DFT results

We ran PBEsol on a (100)-oriented surface of LaIrSi₃ (I4mm) (t_film = 6.4 Å) and found that its N(E) within ~0.2 eV of EF is 0.404 states/eV per atom. When the neutral In vacancy in indium(III) antimonide (32-atom host supercell) is calculated with LDA (remark: doubtful), the total magnetization of the cell is 0.000 μB and the largest atomic spin magnetic moment is 0.000 μB. We ran r2SCAN on neutral antisite Cd on the Te sublattice in Cd₄Mg₂S₅Te (P3m1) (48-atom host supercell) (remark: doubtful) and found that its total magnetization of the cell is 0.189 μB and its largest atomic spin magnetic moment is 0.013 μB. When a neutral Zn-on-Hg antisite in Hg2ZnTe3 (C2) (24-atom cell, from the pure elements) is calculated with PBE+D3(BJ) (remark: doubtful: it includes the strain energy of another functional's geometry), the formation enthalpy is -0.32 eV. When W₄S₄Se₃Te (Pm) is calculated with GFN1-xTB (tight binding) (remark: doubtful: it relaxed to a cell whose proportions differ from the given one's by over 8%), the modulus of rigidity (Hill average) is 45.14 GPa, the VRH-averaged elastic modulus E is 110.4 GPa and the VRH Poisson's ratio is 0.222. When ScAl₂In₃N₆ (P2/m) is calculated with PET-OMat-S (machine-learned potential), the bulk modulus K is 182 GPa. We ran r2SCAN on a Zn substitutional on Ni in CuAl2-type Ta₂Ni (site fraction 1/8) and found that its N(E) within ~0.4 eV of EF is 0.837 states/eV per atom. When TiSi2 (Fddd) is measured, the formation enthalpy is -160 kJ/mol, or -0.554 eV/atom (mass spectrometry). When C49 TiSi2 (Cmcm) is calculated with PBE (remark: doubtful: it includes the strain energy of another functional's geometry), the ΔEf is -0.56 eV/atom. We ran PBE on a (11-20)-oriented surface of AuGaSTe (R3m) (t_film = 4.3 Å) and found that its ⟨dNN⟩ is 2.395 Å, its height difference between the highest and lowest nuclei in the film is 2.811 Å and its min. internuclear distance is 2.321 Å. We ran SevenNet-l3i5 (machine-learned potential) on neutral antisite Ge on the Hf sublattice in scheelite hafnium germanate (24-atom host supercell, chemical potentials taken from the elemental phases) and found that its formation enthalpy is 8.11 eV. We ran SevenNet-l3i5 (machine-learned potential) on MgGaN (P4/nmm) and found that its modulus of rigidity (Hill average) is 32.44 GPa, its VRH-averaged elastic modulus E is 84.64 GPa, its elastic stiffness coefficient c11 is 143.6 GPa, its elastic stiffness coefficient c12 is 27.40 GPa, its elastic stiffness coefficient c13 is 52.81 GPa and its elastic stiffness coefficient c33 is 99.19 GPa. Experiment gives bulk SiO2 (P42/mnm) an optical gap of 8.75 eV (single crystal, 290 K, optical absorption threshold). When a (0001)-oriented surface of quartz (silicon dioxide) (P3₂21) (t_film = 9.1 Å) is calculated with LDA, the calculated minimum vertical band gap is 3.689 eV. We ran EAM (force field) on the (110) surface of MoFePt2 (P4/mmm) (3.8 Å film) and found that its surface formation energy is 2.46 J/m^2. We ran MACE-MPA-0 (machine-learned potential) on a (100)-oriented surface of KMnP (P4/nmm) (t_film = 5.7 Å) (remark: not the ground state) and found that its surface formation energy is 0.61 J/m^2. When Sb substituting for P in Na2Mn2PAs (P4mm) (1 in 4) is calculated with LDA, the N(E) within ~0.4 eV of EF is 0.603 states/eV per atom, the spin polarization ratio near the Fermi energy is -15.86 %, the total magnetization of the cell is 14.85 μB and the largest atomic spin magnetic moment is 2.094 μB. When the neutral As vacancy (site 1 of 3) in In₆PAs₃Sb₂ (P3m1) (36-atom host supercell) is calculated with PBE, the average outward displacement of the defect's nearest neighbors is 0.225 Å and the maximum host-atom displacement is 0.263 Å. Experimentally, MoTe2 (P63/mmc) has an electron affinity of 4.14 eV (film, 5.6 nm, UPS valence edge combined with the Tauc gap). We ran rVV10 on an isolated sheet of 3R-molybdenum ditelluride (4-layer) (remark: doubtful) and found that its conduction band minimum below the vacuum level is 4.20 eV. When a (11-20)-oriented surface of Al₂AsSb (R3m) (t_film = 14.6 Å) is calculated with HSE06, the conduction band minimum below the vacuum level is 4.26 eV. When K3AgSe2O8 (P-3m1) is calculated with r2SCAN (remark: doubtful: it includes the strain energy of another functional's geometry), the ΔEf is -1.25 eV/atom. When Ca3Ag3As2P (P-62m) is calculated with PET-MAD-S 1.6 (machine-learned potential), the elastic stiffness coefficient c44 is 41.79 GPa, the highest zone-center phonon frequency of the computed cell is 241.7 cm⁻¹, the energy relative to the composition-weighted average of CaAgAs and CaAgP in their P-62m forms is 4.704 meV/atom, the VRH Poisson's ratio is 0.243, the vL (polycrystal) is 4.609 km/s and the transverse sound velocity vt of the polycrystalline aggregate is 2.684 km/s. When a (110)-oriented surface of rock-salt niobium monocarbide (Fm-3m) (t_film = 9.4 Å) is calculated with PBEsol, the N(E) within ~0.2 eV of EF is 0.417 states/eV per atom. We ran LAK on YLuScAlO₆ (R3) (remark: doubtful: it includes the strain energy of another functional's geometry) and found that its ΔEf is -3.64 eV/atom. When a N substitutional on C in Ge₇C (P-43m) (site fraction 1/4) is calculated with PBEsol, the substitutional energy is -0.39 eV. We ran LDA on GeBi₂Te₄ (R3m) and found that its bulk modulus K is 42 GPa.